3R-CuInO2, +3.6% shear strain between [11-20] and [1-100] by PBEsol+D3(BJ) -> total energy per atom referenced to zero strain 2.816 meV per atom, σ_shear 1.852 GPa
CaMg2Se3 [Immm], on the lattice of CaMg2S3 by DFT-LDA -> calculated energy band gap 2.15 eV
Ti3InB [Pm-3m] by r2SCAN meta-GGA -> resistivity ρ at 300 K 52.6 uOhm cm
Ca3O9SrTa2 [P6_3/m] by DFT (PBEsol) -> m_h* (harmonic average over directions) 2.664 m₀, polycrystalline shear modulus in the Voigt-Reuss-Hill approximation 45.18 GPa, Young's modulus (Voigt–Reuss–Hill average) 117.7 GPa, C11 191.5 GPa, C12 97.51 GPa, C13 57.01 GPa
Ba2MgSe2Cl2 [I4/mmm], on the lattice of Ba2MgS2Cl2 by GW (G0W0 from HSE06) -> calculated smallest valence-to-conduction band gap at the same k-point 3.976 eV
RhW [Pmma] by DFT-LDA -> electronic density of states near the Fermi level (within about 0.2 eV) 0.741 states/eV per atom, average Fermi velocity 5.014 10⁵ m/s
Cu2GaTi [P4/mmm] by r2SCAN meta-GGA -> ab-plane electron-phonon resistivity at 300 K 37.71 uOhm cm, c-axis ρ_e-ph at 300 K 17.39 uOhm cm, electron-phonon coupling constant λ 0.568, average distance an electron travels between collisions at 300 K 3.050 nm
S2Sc3 [R-3m], +6.75% shear strain between [11-20] and [0001] by PET-OMat-S (machine-learned potential) -> total energy per atom referenced to zero strain 14.07 meV per atom, σ_shear 3.322 GPa
chalcopyrite AgGaTe2 by DFT (PBEsol) -> lowest optical-branch frequency at the BZ center (negative for an imaginary mode) 31.19 cm⁻¹, κ_l,avg (300 K) 2.735 W/(m K), basal-plane (⊥ c) lattice thermal conductivity at T = 300 K 2.768 W/(m K), isotropic average of the lattice thermal conductivity tensor at 300 K in the absence of isotopic disorder 2.752 W/(m K) [expt.: thermal conductivity 1 W/(m K) (chalcopyrite, 300 K)]
BiLi3 [P6_3/mmc], on the lattice of Li3Sb by DFT (PBEsol) -> calculated smallest valence-to-conduction band gap at the same k-point 1.087 eV
PtRh [P4/mmm] by OFR2 -> electronic density of states near the Fermi level (within about 0.2 eV) 1.742 states/eV per atom
AlAu2InZn [P3m1] by HSE06 hybrid DFT -> volume per atom 19.3 Å³/atom
AgC2Pd [R-3m] by HSE06 hybrid DFT -> formation enthalpy 1.88 eV/atom
Zr2TiAu [P4/mmm], +1.6% biaxial strain in the (100) plane, other dimensions held by EAM (force field) (remark: without LO-TO splitting) -> ω_max(Γ) 218 cm⁻¹
As2SnZn [R3m] by DFT-LDA -> volume per atom 24.2 Å³/atom [expt.: As2SnZn (I-42d): volume 25.04 Å³/atom (diffraction)]
Ba4STe3 [Pm-3m] by r2SCAN meta-GGA -> formation enthalpy -2.14 eV/atom
Ag2GeTe3 [Imm2], on the lattice of Ag2SiTe3 by HISS -> calculated energy band gap 0.00 eV [expt.: unstrained Ag2GeTe3 (phase not stated): band gap 0.25 eV (electrical)]
O3SnZn [R3c], on the lattice of CdSnO3 by PBE0-1/3 -> calculated smallest valence-to-conduction band gap at the same k-point 3.863 eV [expt.: unstrained O3SnZn (R3c): band gap 3.4 eV]
CuAsS [Pnma], on the lattice of AgAsS by DFT (PBEsol) -> ⟨d_NN⟩ 2.333 Å, mean bond length between the Cu site and its 4 nearest neighbours 2.477 Å
RbSnInBr4Cl2 [C2], -2.4% biaxial strain in the (001) plane by r2SCANh -> calculated smallest valence-to-conduction band gap at the same k-point 3.299 eV
Lu4N2O3 [C2/m] by r2SCAN meta-GGA -> average Lu-site bond length (first coordination sphere) 2.250 Å
ZrRh2Ni [P4/mmm] by GAM -> formation enthalpy -0.54 eV/atom
Cu6NbTi2 [P6/mmm] by DFT (PBEsol) -> formation enthalpy -0.11 eV/atom
Cs2LiAlCl6 [Fm-3m], +1.5% biaxial strain in the (111) plane by HSE06 hybrid DFT -> lowest optical-branch frequency at the BZ center (negative for an imaginary mode) -88.98 cm⁻¹
FeCo2NiN [P4/mmm] by HSE06 hybrid DFT -> C13 70.92 GPa, C33 379.4 GPa, C44 59.75 GPa, highest spin magnetic moment among all atomic sites 3.216 μ_B, Poisson's ratio (Hill) 0.308, v_L (polycrystal) 6.152 km s⁻¹
F6RaRb [Pm-3], +2% uniaxial strain along [001] by r2SCAN meta-GGA -> calculated energy band gap 0.00 eV
BCu2InSe4 [I-4] by SevenNet-l3i5+D3(BJ) (machine-learned potential) -> lowest optical-branch frequency at the BZ center (negative for an imaginary mode) 49.66 cm⁻¹
Mg3ZnO4 [P3m1], +1% uniaxial strain along [0001] by WC -> calculated energy band gap 2.04 eV
AuInPd2 [P4/mmm] by vdW-DF -> electronic density of states near the Fermi level (within about 0.2 eV) 0.173 states/eV per atom, average Fermi velocity 6.118 10⁵ m/s
NaKInGaF6 [F-43m] by M06-SX -> calculated smallest valence-to-conduction band gap at the same k-point 5.502 eV
beta-Mg2Si, -1.2% uniaxial strain along [001] by r2SCAN meta-GGA -> lowest optical-branch frequency at the BZ center (negative for an imaginary mode) 263.2 cm⁻¹
BaN2Si [I-42d], +1.6% biaxial strain in the (110) plane by BLYP -> total energy per atom referenced to zero strain 3.380 meV per atom, direction-averaged in-plane stress σ_ip (positive for tension) 2.167 GPa